Simulation summary

| Compound | Symmetry | Case | Theory | Remark | vL (polycrystal) [km s⁻¹] | Polycrystalline transverse sound velocity [km s⁻¹] | Debye temperature (elastic) [K] | measured |
|---|---|---|---|---|---|---|---|---|
| epsilon-FeSi | - | - | GGA-PBEsol | - | 8.253 | 4.839 | 725.0 | Debye temperature = 680 K (B20, from elastic constants) |
| rock-salt SnTe | Fm-3m | - | r2SCAN meta-GGA | - | 3.674 | 2.213 | 229.0 | longitudinal speed of sound = 3250 m/s (ultrasonic pulse echo), transverse speed of sound = 1750 m/s, or 1.75 km/s (ultrasonic pulse echo), Debye temperature = 130 K (approximate) |
| Al3As2Sb | No. 6 | - | GGA-PBE | - | 5.297 | 3.047 | 341.9 | - |
| B2 NiAl | - | - | SevenNet-l3i5 (machine-learned potential) | - | 6.139 | 2.765 | 405.2 | - |
| Sc3SnN | Pm-3m | - | PET-OMat-S (machine-learned potential) | - | 6.203 | 3.657 | 462.1 | - |
| C15 NaPt2 | - | at p = 2.5 GPa | MACE-MPA-0 (machine-learned potential) | - | 4.097 | 2.193 | 281.1 | - |
| B2 CoAl | - | - | CHGNet 0.3.0 (machine-learned potential) | - | 6.311 | 3.012 | 445.2 | Debye temperature = 630 K (calorimetric, adiabatic low-temperature calorimetry) |
| B2 LuAu | Pm-3m | - | MACE-MPA-0 (machine-learned potential) | - | 3.342 | 1.785 | 211.8 | - |
| W3GaC | No. 221 | - | SevenNet-l3i5 (machine-learned potential) | - | 4.512 | 1.826 | 252.8 | - |
| CsPbI3 | Pm-3m | - | GGA-PBEsol | - | 2.361 | 1.238 | 113.1 | - |
| ordered Ge0.5Sn0.5O2 | No. 216 | - | rigid-ion Morse (force field) | - | 6.479 | 2.670 | 309.0 | - |
| LuFe4P12 | No. 204 | - | PET-OMat-S (machine-learned potential) | - | 7.495 | 4.617 | 632.8 | - |
| ordered LaSb0.25As0.75 | No. 221 | - | GGA-PBE | doubtful | 4.295 | 2.477 | 260.4 | - |
| Pd | Fm-3m | - | EAM (force field) | - | 4.658 | 2.027 | 278.1 | longitudinal speed of sound = 4.68 km/s, transverse speed of sound = 1.9 km/s (fcc), Debye temperature = 275 K (fcc, 298 K, calorimetric) |
| HfAs | No. 225 | - | PET-OMat-S (machine-learned potential) | - | 4.262 | 2.175 | 267.8 | - |
| LaB6 | No. 221 | - | PET-MAD-S 1.6 (machine-learned potential) | - | 7.290 | 4.418 | 666.5 | Debye temperature = 404 K (298 K, from elastic constants, derived from measured elastic constants) |
| Fe2Ni | No. 225 | - | MACE-MPA-0 (machine-learned potential) | - | 4.572 | 1.541 | 216.1 | Fe2Ni (alloy, Fm-3m): Debye temperature = 372.7 K (from elastic constants, from ultrasonic elastic constants at 298 K) |
| B2 ScAg | - | - | PET-OMAD-S (machine-learned potential) | - | 4.421 | 2.213 | 275.4 | - |
| RuMn | No. 221 | - | PET-OMat-S (machine-learned potential) | - | 6.141 | 3.286 | 459.9 | - |
| Pt3Cd7 | No. 229 | - | PET-OMAD-S (machine-learned potential) | - | 3.174 | 1.228 | 151.3 | - |
| B5P2As2Sb | No. 44 | - | GGA-PBEsol | - | 8.082 | 5.147 | 706.6 | - |
| Au | - | - | EAM (force field) | - | 3.376 | 1.256 | 165.5 | longitudinal speed of sound = 3240 m/s (293 K, hard drawn), transverse speed of sound = 1200 m/s (293 K, hard-drawn), Debye temperature = 175 K (from electrical resistivity) |
| Ba2FeWO6 | No. 225 | - | MACE-MPA-0 (machine-learned potential) | - | 4.448 | 1.643 | 228.1 | - |
| C15 ScAl2 | Fd-3m | - | GGA-PBEsol | - | 7.868 | 4.888 | 614.8 | - |
| NiSi2 | Fm-3m | - | PET-MAD-S 1.6 (machine-learned potential) | - | 7.554 | 4.170 | 589.8 | - |
| RhAl3 | No. 221 | - | PET-MAD-S 1.6 (machine-learned potential) | - | 6.347 | 3.436 | 473.4 | - |
| BC8 Ge | - | - | GFN1-xTB (tight binding) | - | 4.495 | 2.511 | 294.5 | Ge (Fd-3m): longitudinal speed of sound = 5.32 km/s, Debye temperature = 360 K (approximate value); Ge (cubic, Fd-3m): transverse speed of sound = 3.2 km/s |
| Li2LaIn | No. 225 | - | MACE-MPA-0 (machine-learned potential) | - | 4.480 | 2.706 | 317.1 | - |
| NbWCo4 | No. 216 | - | SevenNet-0 (machine-learned potential) | - | 5.275 | 2.335 | 338.3 | - |
| PdSi | Pm-3m | - | GGA-PBE | - | 4.865 | 1.780 | 247.2 | - |
| Ag | Fm-3m | - | PET-MAD-S 1.6 (machine-learned potential) | - | 3.477 | 1.712 | 220.6 | longitudinal speed of sound = 3.65 km/s (polycrystal, 295 K), transverse speed of sound = 1600 m/s, or 1.6 km/s, Debye temperature = 215 K (fcc, 298 K) |
| ZrSiSe | No. 129 | - | GGA-PBEsol | doubtful | 6.171 | 3.692 | 464.3 | - |